Calculated properties

| crystal | space group | system | experimental value | method | remark | result |
|---|---|---|---|---|---|---|
| ordered Sr0.5Ca0.5Te2(100) slab | P4/nbm | 13.7 Å film | - | HSE | - | E_vac − E_VBM 5.0 eV |
| Zr6V5BiC2 | Cm | close pair | - | GGA-PBEsol | doubtful: the reference from which the result counts may be unsound | defect–defect interaction energy (negative if attractive) 0.070 eV |
| CuAlSe2 | R3m | (11-20) surface, 5.9 Å film | - | r2SCAN+rVV10 | - | electron affinity χ 5.0 eV |
| potassium perrhenate | C2/c | potassium-site strontium, 1 in 4 | - | r²SCAN | doubtful | total spin moment m_s of the cell 0.999 μB |
| Mg3Sc4Al | P4/mmm | - | - | vdW-DF2 | - | DOS near E_F (about ±0.2 eV) 1.038 states/eV per atom |
| ordered Sr0.25Ca0.75O | Pm-3m | strontium-site bismuth, 1 in 4 | - | DD-RSH-CAM | - | calculated gap between the highest occupied and lowest unoccupied levels 0.000 eV |
| Sc2IrPd3Si4 | P-4m2 | neutral Si vacancy (site 2 of 3), 40-atom cell | - | HSE | - | DOS near E_F (about ±0.4 eV) 0.343 states/eV per atom |
| Pd14CuBi | Amm2 | neutral copper on the palladium site (site 2 of 7), 32-atom cell, from the pure elements | - | HSE | doubtful: it includes the strain energy of another functional's geometry | ΔE_f -0.4 eV |
| KLaSiSe4 | P2_1 | silicon-site gallium, 1 in 4 | - | r²SCAN | - | lattice parameter a 6.964 Å; unit-cell parameter b 6.806 Å; lattice constant c 9.136 Å; ⟨d_NN⟩ (dopant site, 4-fold coordination) 2.394 Å; volume change per atom -1.026 % |
| SrCaCuGe2Si | Fmmm | - | - | r²SCAN | - | DOS near E_F (about ±0.4 eV) 0.208 states/eV per atom |
| Sr2NiPt3Ge4 | P-4m2 | - | - | vdW-DF3-opt2 | - | DOS near E_F (about ±0.4 eV) 0.548 states/eV per atom |
| RbSbF3Br | P-1 | (010) surface, 13.6 Å film | - | HSE | - | calculated E_g 4.9 eV |
| ScZr3Cu4(110) slab | P4/mmm | 9.1 Å film | - | r²SCAN | - | surface energy γ 1.5 J m⁻² |
| Zr2Ti2C3 | C2/m | (001) surface, 10.5 Å film | - | GGA-PBEsol | - | DOS near E_F (about ±0.2 eV) 0.683 states/eV per atom |
| ordered Hf1.5Ti1.5Al | Pmmm | aluminum-site tin, 1 in 8 | - | r²SCAN | - | DOS near E_F (about ±0.4 eV) 0.980 states/eV per atom |
| SrCaAg(110) slab | C2/m | 4.0 Å film | - | HISS | - | calculated E_g 0.0 eV |
| Mo2Si3C5(010) slab | Imm2 | 7.6 Å film | - | r²SCAN | - | vacuum work function 5.1 eV |
| MnAl | P4/mmm | Bi substituting for Mn, 6.25% Bi | - | HSE | - | DOS near E_F (about ±0.4 eV) 0.391 states/eV per atom; spin polarization near the Fermi level -24.13 %; total spin moment m_s of the cell 56.3 μB; highest spin magnetic moment among all atomic sites 4.169 μB |
| ZrPt6Zn5 | C2/m | - | - | r2SCAN+SOC | - | DOS near E_F (about ±0.4 eV) 0.242 states/eV per atom |
| magnesium germanium nitride(001) slab | P2_1/c | 8.3 Å film | MgGeN2 (Pna21): band gap 4.28 eV (film, optical transmittance) | GGA-PBEsol | - | calculated E_g 1.0 eV |
| PdAuAl4 | P4/mmm | - | - | GGA-PBEsol | - | elastic stiffness constant C33 152.8 GPa; elastic stiffness constant C44 45.89 GPa; ν (Hill average) 0.358; longitudinal sound speed in the polycrystalline material 5.055 km/s; transverse wave speed c_T in a polycrystalline solid 2.376 km/s; θ_D from the mean sound velocity 306.4 K |
| Sc3Zr2N4 | R-3m | (10-11) surface, 5.5 Å film | - | LDA | doubtful: it includes the strain energy of another functional's geometry | surface energy γ 2.9 J m⁻² |
| ScTe3 | Cmcm | - | - | HSE06+D3(BJ) | - | calculated E_g 0.0 eV |
| PtAg8 | I4/mmm | (001) surface, 4.0 Å film | - | PET-OMAD-S (machine-learned potential) | - | surface energy γ 1.3 J m⁻² |
| VS2N3Br2 | P-1 | neutral Br vacancy (1-fold site), 32-atom cell, from the pure elements | - | rVV10 | - | ΔE_f 1.6 eV |
| BaPtSi3 | I4mm | neutral vacancy on the silicon sublattice (5-fold site), 25-atom cell | - | GGA-PBEsol | - | DOS near E_F (about ±0.4 eV) 0.334 states/eV per atom |
| Mg3Zn3S4Se2 | P3m1 | Sb substituting for Zn (site 2 of 3), 1 in 12 | - | r²SCAN | - | total spin moment m_s of the cell 1 μB; highest spin magnetic moment among all atomic sites 0.335 μB |
| RuAsP | P2/m | - | RuAsP (phase not stated): optical gap 0.8 eV (298 K, approximate, sintered powder, diffuse reflectance) | HSE | - | calculated largest E_g near the Fermi energy 0.698 eV; calculated gap between the highest occupied and lowest unoccupied levels 0.698 eV |
| ZrMnGa5 | P4/mmm | gallium-site lead (12-fold site), 1 in 20 | - | HSEsol | doubtful | total spin moment m_s of the cell 10.98 μB |
| Na2Te3Mo3O16 | C2 | neutral native sodium interstitial, 24-atom cell, from the pure elements | - | GGA-PBEsol | doubtful: the cell isn't fully relaxed | ΔE_f -0.3 eV |
| Cs2TlMnCl6(110) slab | Fm-3m | 14.9 Å film | - | r²SCAN | - | average nearest-neighbor distance 2.685 Å; film thickness measured between the outermost atomic centers 14.28 Å; smallest interatomic separation 2.271 Å |
| In2S2Se | R-3m | - | - | HSE06+D3 | - | volume per atom 24 Å^3/atom |